When a 2D form of GaTe (biaxial in-plane strain ε = +1.5%) is calculated with WC, the calculated direct band gap is 1.346 eV.
We ran HSE06@PBE on CsKH6GeO6 (R3) and found that its calculated direct band gap is 5.868 eV.
We ran HSE06@PBE on HgZn3S4 (P3m1, #156) (+1.5% biaxial strain in (0001), no Poisson relaxation) and found that its calculated direct band gap is 1.686 eV.
We ran HSE06@PBE on YLuAl2O6 (P-3m1, #164) (biaxial ε∥ = -1.6%, (0001) plane) and found that its calculated direct band gap is 5.823 eV.
We ran PBE+U on SnZrO3 (Pm-3m, #221) and found that its calculated direct band gap is 1.781 eV.
When Rb2S3 (Cmc21, #36) is calculated with HSEsol, the calculated direct band gap is 2.444 eV.
We ran rev-vdW-DF2 on CdI2-type HfSe2 and found that its calculated direct band gap is 1.494 eV. In experiments on it, the smallest direct gap is 2.02 eV (1T, reflectivity).
When Al4Br7 (R-3m, #166) is calculated with DFT-LDA, the calculated direct band gap is 2.411 eV.